Calculated properties

compound; symmetry; system; theory; remark; result; experiment
intermetallic Mg3HfTi2Ag6; Cmmm; +1% axial strain in the [100] direction; hybrid DFT (HSE06); -; computed band gap 0.00 eV; -
Zr2AuIn3; R-3m; -; DFT (r2SCAN); -; atomic volume 21.2 A^3/atom; -
HfSn3TeS7; Pm; -; rev-vdW-DF2; -; atomic volume 24.3 A^3/atom; -
cesium potassium osmium oxide (CsKOsO4); I-4; -; hybrid DFT (HSE06); -; formation energy from the elements -1.28 eV per atom; -
Al2GaP2As; I4mm; (110) in-plane biaxial strain of +1%; hybrid DFT (HSE06); -; average DOS within approximately ±0.2 eV of the Fermi level 0.317 states/eV per atom; -
RbLiGeF6; P312; (11-20)-plane biaxial strain: +3%, cell clamped out of plane; DFT (PBEsol); -; "optical transition energy (median) 15.06 eV; strain energy per atom 3.364 meV atom⁻¹; half-trace of the in-plane stress tensor (compression negative) 1.677 GPa"; -
intermetallic Ta2IrAl5; C2/m; +3.6% axial strain in the [010] direction; DFT (r2SCAN); -; "maximum distance from Al to its first-shell neighbors 2.907 Å; mean strain normal to the load axis -0.900 %"; -
Zr3TiAs4; P3m1; -; LDA+SOC; doubtful: it includes the strain energy of another functional's geometry; formation energy from the elements -1.17 eV per atom; -
CaMnAu2; Fm-3m; -; DFT (PBEsol); -; formation energy from the elements -0.24 eV per atom; -
Hf4BP3; Pm-3m; pressure: 4.5 GPa; DFT (r2SCAN); -; average DOS within approximately ±0.2 eV of the Fermi level 0.317 states/eV per atom; -
CdHgSe2; P4/mmm; -; DFT (r2SCAN); -; Debye temperature derived from elastic moduli 202.6 K; -
YOs3B2; P6/mmm; -; hybrid DFT (HSE06); -; computed band gap 0.00 eV; YOs3B2 (orthorhombic): band gap 0 eV (a metal, no gap)
intermetallic Ti4Mn3Rh; P4/mmm; -; MACE-MPA-0 (machine-learned potential); -; formation energy from the elements -0.46 eV per atom; -
tin mercury zinc sulfide (Sn3HgZn3S7); R3m; -; DFT (r2SCAN); -; formation energy from the elements -0.48 eV per atom; -
Mo2Re2SSe7; Cm; +1.6% uniaxial strain along [001]; r2SCAN+D3(BJ); -; "average DOS within approximately ±0.4 eV of the Fermi level 0.176 states/eV per atom; strain energy per atom 2.206 meV atom⁻¹; uniaxial tensile stress (negative in compression) 2.215 GPa"; -
Sn2S2TeSe; Pmc21; -; r2SCAN+D3(BJ); -; formation energy from the elements -0.40 eV per atom; -
urea (CH4N2O); -; pressure: 1 GPa; HSE06+D3; -; "a-axis lattice constant 5.396 Å; length of lattice vector c 4.641 Å; calculated density 1.476 g/cm3; nearest-neighbor distance averaged over all atoms 1.074 Å; minimum first-shell coordination distance d_min of O 1.266 Å; maximum distance from O to its first-shell neighbors 1.266 Å"; CH4N2O (P-421m) at ambient pressure: a = 5.589, c = 4.695 Å (148 K, diffraction)
Ga2Au2Sn; P3m1; -; LAK; -; average DOS within approximately ±0.2 eV of the Fermi level 0.405 states/eV per atom; -
scandium manganese germanide (ScMnGe); I4/mmm; -; DFT (r2SCAN); -; total magnetic moment per atom 1.31 μ_B/atom; -
mercury tungsten nitride (Hg3WN4); I-42m; +2% [001] uniaxial strain, lateral dimensions fixed; hybrid DFT (HSE06); -; computed band gap 0.73 eV; -
TiVWCo9; R3m; -3.6% biaxial strain in the (11-20) plane; PET-OMat-S (machine-learned potential); -; "strain energy per atom 41.97 meV atom⁻¹; half-trace of the in-plane stress tensor (compression negative) -16.94 GPa"; -
BaTlO6I; P312; -; DFT (PBEsol); -; electron effective mass m* 0.46 m₀; -
Sr6N2BiSb; Fm-3m; -; DFT (PBEsol); -; computed band gap 0.16 eV; -
SnGeSi3; Imm2; -; DFT (r2SCAN); doubtful; electron effective mass m* 0.27 m₀; -
C6H4F8N2O6; P-1; -0.5% axial strain in the [100] direction; HSE06+BSE; -; "E_b^exc of the direct-exciton ground state 5.308 eV; E_opt (first bright exciton) 3.854 eV"; -
Au2In2Sb; P3m1; -; DFT (LDA); doubtful: it includes the strain energy of another functional's geometry; formation energy from the elements 0.05 eV per atom; -
In2Al4PSb5; Cm; (001)-plane biaxial strain: -3.6%, cell clamped out of plane; DFT (PBEsol); doubtful: two programs disagree under PBEsol; strain energy per atom 33.48 meV atom⁻¹; -
Cu2HgSiS4; I-42m; pressure: 4 GPa; OFR2; -; orientationally averaged effective hole mass (harmonic average) 0.437 m₀; -
lead tin mercury selenide (PbSn4HgSe6); P2/m; -; DFT (PBEsol); -; atomic volume 26.1 A^3/atom; -
intermetallic TiNi5Cu10; Cmmm; -; MACE-MPA-0 (machine-learned potential); -; formation energy from the elements -0.01 eV per atom; -
intermetallic ScNiZnAl; F-43m; -; DFT (PBEsol); -; "second-order elastic constant C44 74.51 GPa; Hill-averaged Poisson ratio 0.312; v_L (polycrystal) 5.775 km s⁻¹; speed of sound (shear waves, polycrystal) 3.017 km s⁻¹; Debye temperature derived from elastic moduli 412.8 K"; -
MnNi5; P-62m; -; PET-OMat-S (machine-learned potential); -; atomic volume 11.1 A^3/atom; -